First-principles data

Q: What does DFT (r2SCAN) give for GaAlPAs in R3m (-3% uniaxial strain along [0001])?
A: The calculated direct band gap is 1.364 eV.

Q: What does DFT-PBEsol give for the beryllium cadmium zinc selenide BeCd2ZnSe4 in R3m?
A: The calculated direct band gap is 0.815 eV.

Q: What does hybrid DFT (HSE06) give for In2AgAsS2 in I-4m2?
A: The calculated direct band gap is 0.816 eV.

Task: estimate the PBEsol+D3(BJ) result for the barium magnesium fluoride Ba2MgF6 in I4/mmm.
Answer: calculated direct band gap 6.896 eV

Task: estimate the hybrid DFT (HSE06) result for tetragonal NbKO3 (uniaxially strained by -4.5% along [001], zero transverse strain).
Answer: calculated direct band gap 3.612 eV

Q: What does hybrid DFT (HSE06) give for AlN in Fm-3m?
A: The calculated direct band gap is 7.311 eV.
Experimentally, AlN (F-43m) has a smallest direct gap of 5.93 eV (film, spectroscopic ellipsometry).

Q: What does DFT (LDA) give for Sn4Sr2Te5S in C2/m?
A: The calculated direct band gap is 0.531 eV.

Q: What does LC-ωPBE give for HgCd3STe3 in P3m1?
A: The calculated direct band gap is 5.058 eV.

Task: estimate the hybrid DFT (HSE06) result for the cadmium molybdenum nitride Cd3MoN4 in Pmn21.
Answer: calculated direct band gap 2.509 eV

Task: estimate the LC-ωPBE result for the calcium barium titanium oxide CaBaTi2O6 in Amm2.
Answer: calculated direct band gap 9.588 eV

Q: What does PBE0-1/3 give for MgPb3SnS5 in R3m (-3.6% uniaxial strain along [0001])?
A: The calculated direct band gap is 1.490 eV, the strain energy is 6.749 meV atom⁻¹ and the uniaxial stress (tension positive) is -2.386 GPa.

Task: estimate the hybrid DFT (HSE06) result for SiGe in P63mc.
Answer: calculated direct band gap 1.360 eV

Task: estimate the PBEsol+SOC result for RbBaBi in P63/mmc (on the lattice of RbBaSb) (remark: doubtful: the gap is so narrow that the bands may be crossed or inverted).
Answer: calculated direct band gap 0.140 eV

Task: estimate the hybrid DFT (HSE06) result for HgZn2SeTe2 in Imm2.
Answer: calculated direct band gap 1.064 eV

Q: What does HSE06+D3 give for SrO4I2 in Ccce?
A: The calculated direct band gap is 2.179 eV.

Task: estimate the DSH result for the hafnium tin sulfide HfSn2S6 in P-3m1.
Answer: calculated direct band gap 2.843 eV

Q: What does LAK give for beta-HgCu2I4 in I-42m (uniaxial strain ∥ [001]: +3%)?
A: The calculated direct band gap is 1.006 eV.
Experimentally, HgCu2I4 (I-42m) has a band gap of 1.96 eV (film, optical measurement).

Q: What does DFT (r2SCAN) give for Zn3MgS2Te2 in C2 (uniaxial strain ∥ [100]: -1.6%)?
A: The calculated direct band gap is 2.184 eV.

Q: What does r2SCANh give for the cesium sodium cadmium selenide CsNaCdSe2 in I-4m2 (fixed CsNaCdS2 cell)?
A: The calculated direct band gap is 2.485 eV.

Task: estimate the hybrid DFT (HSE06) result for Pb6S3Se2Te in P3m1.
Answer: calculated direct band gap 1.607 eV and hole effective mass m_h* harmonically averaged over directions 0.415 m₀

Task: estimate the DFT (r2SCAN) result for the sodium calcium lutetium fluoride NaCaLuF6 in P3.
Answer: calculated direct band gap 8.160 eV

Task: estimate the DFT-PBEsol result for Al2BAs3 in P3m1 ((0001) biaxial strain, ε = +3%).
Answer: calculated direct band gap 0.217 eV

Task: estimate the HSE06+D3(BJ) result for ZnSiN2 in R3m (at a pressure of 20 GPa).
Answer: calculated direct band gap 2.577 eV

Task: estimate the hybrid DFT (HSE06) result for TiSiO4 in F-43m.
Answer: calculated direct band gap 6.186 eV